Computed values

Compound	Symmetry	System	Theory	Remark	Result	experimental value
cobalt phosphosulfide	Pca2_1	-	r²SCAN	signs depend on the cell's orientation	electronic contribution to the Pockels coefficient r33 -0.64 pm/V; electronic contribution to the Pockels coefficient r23 0.31 pm/V; electronic contribution to the Pockels coefficient r42 0.31 pm/V; electronic contribution to the Pockels coefficient r13 0.24 pm/V; electronic contribution to the Pockels coefficient r51 0.24 pm/V	-
Zr2TiNi3PdAs4	Pm	-	r2SCAN + SOC	The undoped crystal's own electrons and holes change the coefficient by 10 μV/K or more up to 10²⁰ per cm³ at 300 K, up to 10²¹ at 600 K and up to 10²¹ at 900 K, and the second set's often at heavier doping and lower temperature too. Those values, of which some even have their sign reversed, hang on the overlap, and on giving electrons and holes the same relaxation time. r2SCAN can close a real gap. HSE06 gives these bands no gap	undoped electrical conductivity over relaxation time at 300 K 16 ×10¹⁸ per Ω m s; undoped electrical conductivity over relaxation time at 600 K 20 ×10¹⁸ per Ω m s; undoped electrical conductivity over relaxation time at 900 K 25 ×10¹⁸ per Ω m s	-
strontium molybdate(IV)	P2_1/m	-	r2SCAN+U	-	vibrational free energy F_vib at T = 50 K 58 meV per atom; vibrational free energy F_vib at T = 100 K 56 meV per atom; vibrational free energy F_vib at T = 200 K 46 meV per atom; vibrational free energy F_vib at T = 298 K 27 meV per atom; vibrational free energy F_vib at T = 600 K -69 meV per atom; vibrational free energy F_vib at T = 1000 K -252 meV per atom	-
Mg2ZnWN4	I-42m	-	r²SCAN	-	largest linear electro-optic coefficient 1.56 pm/V; max. electro-optic FOM (n³r) 18.0 pm/V; maximum electro-optic figure of merit n³r/ε (ε along the field) 1.75 pm/V	-
Ca2Zn2As3	C2/m	free carriers (electrons)	HSE06 + SOC	-	S at carrier concentration 1e+18 cm⁻³ and T = 900 K -307 μV K⁻¹; S at carrier concentration 1e+19 cm⁻³ and T = 900 K -394 μV K⁻¹; S at carrier concentration 1e+20 cm⁻³ and T = 900 K -209 μV K⁻¹; S at carrier concentration 1e+21 cm⁻³ and T = 900 K -57 μV K⁻¹	-
monoclinic silicon pyrophosphate	-	-	r²SCAN	-	volume per atom 10.9 Å^3/atom	volume = 11.01 Å³/atom (diffraction)
Ca3Gd4O9	R3	-	r2SCAN and HSE06	signs depend on the cell's orientation	piezo coefficient d11 1.7 pC/N; piezo coefficient d14 1.7 pC/N; piezo coefficient d15 -19.6 pC/N; piezo coefficient d22 -6.1 pC/N; piezo coefficient d31 0.8 pC/N; piezo coefficient d33 -0.8 pC/N	-
MgGa2TiO6	R3	-	r²SCAN	signs depend on the cell's orientation	d11 (SHG) 6.14 pm/V; d33 (SHG) 1.48 pm/V; d22 (SHG) 0.72 pm/V; d31 (SHG) -0.26 pm/V	-
AgZnCrF6	P-31c	-	r2SCAN+U	-	root-mean-square displacement of Ag along one axis at 0 K 0.047 angstrom; root-mean-square displacement of Zn along one axis at 0 K 0.047 angstrom; root-mean-square displacement of Cr along one axis at 0 K 0.043 angstrom; root-mean-square displacement of F along one axis at 0 K 0.067 angstrom	-
Mo3Te2Se4	P-6m2	-	r2SCAN+rVV10	-	theoretical lowest direct energy gap with spin–orbit effects 0.57 eV	-
Sr2MgBi2	Cmc2_1	-	r2SCAN+rVV10 and r2SCAN	-	frequency of the most intense Raman mode 69 1/cm; area percentage of the strongest Raman peak 24; absolute Raman efficiency of the dominant peak 2000 ×10⁻⁹ per cm per sr; Raman efficiency (total) 8300 ×10⁻⁹ per cm per sr; average high-frequency dielectric constant ε∞ 9.94	-
Tm(OH)2Cl	P2_1/m	hole-type charge carriers	HSE06	-	S at carrier concentration 1e+18 cm⁻³ and T = 300 K 589 μV K⁻¹; S at carrier concentration 1e+19 cm⁻³ and T = 300 K 392 μV K⁻¹; S at carrier concentration 1e+20 cm⁻³ and T = 300 K 204 μV K⁻¹; S at carrier concentration 1e+21 cm⁻³ and T = 300 K 70 μV K⁻¹	-
Ba3PtS2	Immm	-	r2SCAN+rVV10	without LO-TO splitting	ω_max(Γ) 202 1/cm	-
zinc orthovanadate	C2/c	-	r²SCAN	-	per-axis u_rms of O at T = 0 K 6.0 pm; per-axis u_rms of O at T = 300 K 10.2 pm; per-axis u_rms of V at T = 0 K 3.9 pm; per-axis u_rms of V at T = 300 K 7.8 pm; per-axis u_rms of Zn at T = 0 K 4.4 pm; per-axis u_rms of Zn at T = 300 K 9.5 pm	-
LaAgF4	P4/mmm	free carriers (electrons)	r2SCAN + SOC	-	S at carrier concentration 1e+18 cm⁻³ and T = 600 K -512 μV K⁻¹; S at carrier concentration 1e+19 cm⁻³ and T = 600 K -316 μV K⁻¹; S at carrier concentration 1e+20 cm⁻³ and T = 600 K -138 μV K⁻¹	-
ScB2C2	Pbam	-	r²SCAN	-	Sc rms displacement from equilibrium along a, ⟨u_a²⟩^(1/2), at 298 K 0.061 angstrom; r.m.s. amplitude of vibration of scandium parallel to the b axis at 298 K 0.059 angstrom; rms thermal displacement of Sc atoms parallel to c at 298 K 0.060 angstrom; B rms displacement from equilibrium along a, ⟨u_a²⟩^(1/2), at 298 K 0.052 angstrom; r.m.s. amplitude of vibration of boron parallel to the b axis at 298 K 0.052 angstrom; rms thermal displacement of B atoms parallel to c at 298 K 0.073 angstrom	-